DFT results

The (010) surface of PdNiSi2 in Pmc21 (5.9 Å film) was studied in DFT (LDA), where its density of states within about 0.2 eV of the Fermi energy equals 0.572 states/eV per atom.

The (110) surface of Cr2In in I4/mmm (8.5 Å film) was studied in DFT (LDA), where its WF equals 4.87 eV.

Within r²SCAN+rVV10, a (001) slab of monteponite (CdO) (14.1 Å slab) is found to have a CBM depth below vacuum of 4.78 eV.

A (10-10) slab of 4H-SiC (5.4 Å thick hydrogen-passivated film) was studied in DFT-r2SCAN, where its calculated electronic band gap equals 3.57 eV. In the lab, bulk SiC (4H, P63mc) shows a band gap of 3.26 eV (300 K).

Within DFT-PBEsol, a neutral vacant titanium site (site 1 of 2) in CuFeTi2O6 in #146 (vs. pure elements, 40 atoms/cell) (remark: doubtful) is found to have a formation enthalpy of 8.12 eV.

Within DFT-PBEsol, a neutral Zn vacancy (site 2 of 3) in CdZn3Te4 in P3m1 (32-atom cell) (remark: doubtful) is found to have a net spin magnetic moment per cell of 0.130 μ_B and a largest single-site spin moment (m_max) of 0.017 μ_B.

MnSb2F12 in #2 was studied in rVV10, where its V/N equals 13.9 Å³ per atom. When it is measured, the volume is 14.37 Å³/atom (diffraction).

Within PET-OMat-S (machine-learned potential), L12 Fe3Ga in Pm-3m is found to have a V/N of 12.2 Å³ per atom. In experiments on it, the volume is 12.67 Å³/atom (diffraction).

Mercury at the aluminum position (next to 3 As and 1 P) in Al2PAs in #156 (1 of 18 replaced) was studied in PET-OMat-S (machine-learned potential), where its substitution energy equals 1.95 eV.

BiSbSe3 in #8 was studied in PBE+D3, where its calculated electronic band gap equals 0.21 eV.

The (110) surface of WP in I41md (5.7 Å film) was studied in DFT-PBE, where its WF equals 4.46 eV.

Neutral antisite carbon on the silicon sublattice (site 3 of 3) in V2Si3C5 in #156 (40 atoms/cell) was studied in DFT-r2SCAN (remark: doubtful), where its net spin magnetic moment per cell equals 1.941 μ_B.

A (001) slab of low cristobalite (SiO2) (8.8 Å slab) was studied in PW91 (remark: doubtful: it includes the strain energy of another functional's geometry), where its surface energy γ equals 1.89 J/m2. Experiment gives SiO2 (phase not stated) a mean surface energy of 0.287 J/m².

Within rVV10, bismuth at the tellurium position (site 5 of 7) in W2Mo2SeTe7 in #6 (1 of 14 replaced) is found to have a density of states within about 0.4 eV of the Fermi energy of 0.381 states/eV per atom.

Within DFT-PBE, bismuth at the tellurium position (next to 2 Cd and 2 Hg) in CdHgSTe in #3 (1 of 6 replaced) is found to have a cell length a of 7.890 Å, a b-axis length of 4.281 Å, a unit cell dimension c of 10.06 Å, a ⟨dNN⟩ (dopant site, 4-fold coordination) of 2.967 Å and a ΔV_atom/V_atom of 0.173 %.

Within DFT-r2SCAN, a neutral vacant zinc site in ZnO (36-atom supercell, Zn-rich conditions) (remark: doubtful: it includes the strain energy of another functional's geometry) is found to have a formation enthalpy of 6.02 eV.

erlichmanite (OsS2) was studied in MACE-MPA-0 (machine-learned potential), where its V/N equals 15.1 Å³ per atom. Experiment gives it a volume of 14.79 Å³/atom (diffraction).

CoCdAs in P4/nmm was studied in MACE-MPA-0 (machine-learned potential), where its stiffness matrix element C44 equals 0.70 GPa, its Poisson's ratio (Voigt–Reuss–Hill average) equals 0.448, its longitudinal wave speed cL in a polycrystal equals 3.654 km/s, its transverse elastic wave velocity in the polycrystal equals 1.121 km/s and its Debye temperature from elastic constants equals 148.1 K.

Within PET-OMAD-S (machine-learned potential), alpha-CsPbCl3 is found to have an enthalpy of formation of -1.54 eV atom⁻¹.

A (11-20) slab of Na3As-type Li3P (6.3 Å slab) was studied in DFT-r2SCAN, where its calculated electronic band gap equals 1.32 eV.

A neutral vacant silicon site (next to 4 Si) in Si3C in #166 (32 atoms/cell) was studied in DFT-r2SCAN, where its density of states within about 0.4 eV of the Fermi energy equals 0.136 states/eV per atom.

A (100) slab of SrAl4 in #139 (11.0 Å slab) was studied in DFT-r2SCAN, where its WF equals 3.69 eV. In experiments on SrAl4 (body-centred tetragonal, I4/mmm), the work function is 3.05 eV (film, (001) face, UPS secondary electron cutoff).

Hafnium at the tantalum position in TaNb2WRu2 in #99 (1 of 4 replaced) was studied in DFT-PBEsol, where its density of states within about 0.4 eV of the Fermi energy equals 0.813 states/eV per atom.

Within PBE+U, Li4Ti2SiGeO10 in #115 is found to have a V/N of 10.9 Å³ per atom.

Aluminum at the silicon position (site 2 of 2) in α-Si3N4 in #159 (1 of 12 replaced) was studied in DFT (LDA) (remark: doubtful), where its net spin magnetic moment per cell equals 0.354 μ_B and its largest single-site spin moment (m_max) equals 0.062 μ_B.

Within DFT-PBE, Al3GaH12 in R-3m is found to have a harmonic average of the effective mass of holes over crystal directions of 0.631 m₀, a Voigt–Reuss–Hill shear modulus of 30.92 GPa, a VRH Young's modulus of 70.83 GPa, a maximum phonon frequency at Γ (simulation cell) of 1872 1/cm and an enthalpy of mixing ΔH_mix from the Fd-3m end members AlH3 and GaH3 of 9.329 meV/atom.

A neutral vacant yttrium site in NaYS2 in #166 (vs. pure elements, 28 atoms/cell) was studied in DFT-r2SCAN, where its formation enthalpy equals 10.71 eV.

Within PET-MAD-S 1.6 (machine-learned potential), zinc at the gallium position (site 2 of 2) in GaAlAs2 in #8 (1 of 9 replaced) is found to have a substitution energy of 0.47 eV.

Within DFT-PBE, HfSn2SiO8 in #2 is found to have an average electron effective mass of 0.30 m₀.

Ga substituting for Au in Zr2Au in I4/mmm (1 in 9) was studied in DFT-PBE, where its substitution energy equals 0.49 eV.

A (001) slab of PbI2 in #136 (11.8 Å slab) was studied in DFT-PBE, where its calculated electronic band gap equals 1.86 eV. In the lab, bulk PbI2 (P-3m1) shows a band gap of 2.34 eV (298 K).

The (010) surface of Ta2O5 in Pmmn (19.5 Å film) was studied in DFT-PBEsol, where its CBM depth below vacuum equals 4.75 eV. As measured, Ta2O5 (phase not stated) has an electron affinity of 3.3 eV.